* BiTl₂P₂S₇ [C2/c]: r²SCANh a-axis length 23.291 Å, unit-cell parameter b 6.759 Å, c-axis length 18.896 Å, β angle 120.66 degrees
* AgLaSb₂ [P4/nmm]: vdW-DF3-opt2 a-axis length 4.415 Å, c-axis length 10.756 Å; vs lab value: a = 4.391, c = 10.848 Å (tetragonal ZrCuSi2-type, powder XRD)
* RbYTe₂O₆ [Pnma]: LAK a-axis length 13.953 Å, unit-cell parameter b 6.080 Å, c-axis length 8.747 Å; vs lab value: a = 13.728, b = 6.041, c = 8.632 Å (298 K, diffraction, on the paper's own axes)
* Sr2ZnSn2OS6 [P-421m]: HSE06 a-axis length 9.721 Å, c-axis length 6.377 Å; vs lab value: a = 9.664, c = 6.33 Å (tetragonal)
* Sn₂Na₃ClF₆ [R-3c]: r²SCAN+D3 a-axis length 5.681 Å, c-axis length 42.352 Å; vs lab value: a = 5.741, c = 43.503 Å (296 K, X-ray diffraction)
* monoclinic CsH₂PO₄ [P2₁/m]: revTPSS a-axis length 4.988 Å, unit-cell parameter b 6.402 Å, c-axis length 8.102 Å, β angle 109.46 degrees; vs lab value: a = 7.912, b = 6.383, c = 4.882 Å (295 K, on the paper's own axes)
* MgCr2O4 [Fd-3m]: optB86b-vdW a-axis length 8.340 Å; vs lab value: a = 8.333 Å (diffraction)
* tetragonal Mn2B [I4/mcm]: r²SCAN+D4 a-axis length 5.081 Å, c-axis length 4.214 Å; vs lab value: a = 5.148, c = 4.208 Å (CuAl2 type, X-ray diffraction)
* tetragonal Na₃SbS₄ [P-42₁c]: revPBE a-axis length 7.378 Å, c-axis length 7.571 Å; vs lab value: a = 7.163, c = 7.295 Å (tetragonal, synchrotron powder XRD)
* In₂La₂BaSe₇ [Pbam]: PBEsol a-axis length 12.011 Å, unit-cell parameter b 12.792 Å, c-axis length 4.181 Å
* α-Hf: HSE06+D3 a-axis length 3.169 Å, c-axis length 4.997 Å; vs lab value: a = 3.19 Å (experimental value quoted from Kittel and Donohue)
* Zr2Ga [I4/mcm]: r²SCAN+D4 a-axis length 6.685 Å, c-axis length 5.432 Å; vs lab value: a = 6.712, c = 5.443 Å (CuAl2 type)
* Tb₂Ba₃P₄S₁₆ [Pbcn]: r²SCAN0 a-axis length 19.267 Å, unit-cell parameter b 10.345 Å, c-axis length 12.705 Å; vs lab value: a = 19.113, b = 10.261, c = 12.616 Å (293 K, diffraction, on the paper's own axes)
* Th3P4-type La₃Te₄: revPBE a-axis length 9.764 Å; vs lab value: a = 9.634 Å (Th3P4 type)
* YbFe2O4 [R-3m]: revPBE+D3 (remark: D3 may have made this false) a-axis length 3.428 Å, c-axis length 25.462 Å; vs lab value: a = 3.455, c = 25.054 Å (X-ray diffraction)
* NbTbBa₂O₆ [I4/m]: PBEsol a-axis length 5.927 Å, c-axis length 8.486 Å; vs lab value: a = 5.984, c = 8.482 Å (diffraction)